First-principles data

Hf5ZrVSb2 (#38) / PBEsol / mean atomic volume 20.6 Å3/atom
ZrNiSi2 (#63) / PBEsol / mean atomic volume 14.3 Å3/atom
Cu3BiSe4 (#25) / PBEsol / mean atomic volume 22.9 Å3/atom
Co4PtNi (P6/mmm) / PBEsol / mean atomic volume 11.4 Å3/atom
ordered Sr3As0.5P0.5Sb (#25) / optB88-vdW / mean atomic volume 34.5 Å3/atom
Au5Ag4 (#139) / EAM (force field) / mean atomic volume 16.8 Å3/atom
ZrP2O7 (zirconium diphosphate) (#58) / PBEsol / mean atomic volume 15.7 Å3/atom; vs expt.: ZrP2O7 (Pbca): volume = 14.01 Å³/atom (diffraction)
ordered Sr0.5Ca0.5TiO3 (#121) / r²SCAN / mean atomic volume 11.6 Å3/atom
NiPd2Tl (P4/mmm) / r²SCAN / mean atomic volume 15.6 Å3/atom
TiTa2W2Mo4 (#12) / r²SCAN+SOC / mean atomic volume 16.2 Å3/atom
PdPt3Ni6 (#6) / EAM (force field) / mean atomic volume 12.3 Å3/atom
CuI2Br (P21/m) / PBEsol / mean atomic volume 30.9 Å3/atom
CuAg3Zn2Si2S8 (#5) / r²SCAN / mean atomic volume 20.0 Å3/atom
ordered Cs2N3Br0.5Cl0.5 (#65) / r²SCAN / mean atomic volume 27.1 Å3/atom
Ta3S2 (#139) / rev-vdW-DF2 / mean atomic volume 17.0 Å3/atom; vs expt.: Ta3S2 (Aem2): volume = 18.05 Å³/atom (diffraction)
CoPt3Cu4 (C2) / PBEsol (remark: doubtful: it relaxed to a cell whose proportions differ from the given one's by over 8%) / mean atomic volume 12.7 Å3/atom
NbPd3Zn2 (#123) / PET-OMAD-S (machine-learned potential) / mean atomic volume 14.4 Å3/atom
ordered Mg0.5Cd0.5S (#115) / r²SCAN / mean atomic volume 24.0 Å3/atom
Ta2VCr (P4/mmm) / HSE06 / mean atomic volume 15.1 Å3/atom
WRhPt (#44) / PBEsol / mean atomic volume 14.5 Å3/atom
BaRuIrGe2 (#119) / r²SCAN / mean atomic volume 21.0 Å3/atom
Sc5MnCu4 (#123) / PBEsol / mean atomic volume 16.3 Å3/atom
ordered Hf1.5Ti4.5Ga2N (#69) / PBEsol / mean atomic volume 15.3 Å3/atom
ordered PbSnSe0.5S1.5 (#65) / CAM-B3LYP / mean atomic volume 27.5 Å3/atom